Simulation summary

compound & symmetry & system & theory & remark & result & observed \\
\hline
Ni3Tl2S2 & R-3m & Cl substituting for S, 25% Cl & PBEsol & doubtful & unit-cell edge length c 13.79 angstrom & - \\
tetragonal HfSiO & P4/nmm, #129 & Se replacing O, 1/8 substitution & PBEsol & - & unit-cell edge length c 7.221 angstrom; mean dopant-site bond length (CN = 5) 2.631 angstrom; lattice volume change on a per-atom basis 9.822 % & - \\
Nb2WMoS8 & P3m1 & Ta substituting for Nb (site 1 of 2), 16.7% Ta & PBE+D3(BJ) & doubtful & unit-cell edge length c 23.94 angstrom & - \\
2H-tungsten ditelluride & - & Bi replacing Te, 1/16 substitution & rev-vdW-DF2 & doubtful & unit-cell edge length c 14.18 angstrom & - \\
rhombohedral CsO$_3$Cl & R3m, #160 & - & PBE & doubtful & unit-cell edge length c 8.889 angstrom & a = 6.424, c = 8.254 Å \\
hexagonal ordered GaTe$_{0.5}$S$_{0.5}$ & P$\bar{6}$m2, #187 & Zn replacing Ga (next to 1 Ga and 3 Te), doped with 6.25% zinc, biaxially strained by +1.5% in the ordered crystal's own (0001) plane & PBE+D3(BJ) & doubtful & unit-cell edge length c 15.76 angstrom & - \\
trigonal Be$_3$CS & P3m1, #156 & Cl replacing S, doped with 16.7% chlorine, biaxially strained by -1.2% in the ordered crystal's own (0001) plane & PBE+D3(BJ) & doubtful & unit-cell edge length c 6.625 angstrom; mean dopant-site bond length (CN = 3) 2.198 angstrom; lattice volume change on a per-atom basis 11.08 % & - \\
ZrSnO4 & P-3m1 & Cl substituting for O (next to 3 Sn), 1 in 16 & PBE+D3(BJ) & doubtful & unit-cell edge length c 9.703 angstrom; lattice volume change on a per-atom basis 9.336 % & - \\
scheelite zirconium germanate & - & - & PBEsol & doubtful & unit-cell edge length c 10.54 angstrom & a = 4.866, c = 10.55 Å \\
rhombohedral KPt$_2$Se$_3$ & R$\bar{3}$m, #166 & - & PBEsol & doubtful & unit-cell edge length c 18.97 angstrom & - \\
rhombohedral ordered InP$_{0.8}$As$_{0.2}$ & R3m, #160 & S replacing P (site 1 of 4), 1/16 substitution & PBEsol & doubtful & unit-cell edge length c 51.25 angstrom & - \\
tetragonal BaPd$_2$PAs & P4/mmm, #123 & S replacing P, S doping level: 25% & PBEsol & doubtful & unit-cell edge length c 11.52 angstrom & - \\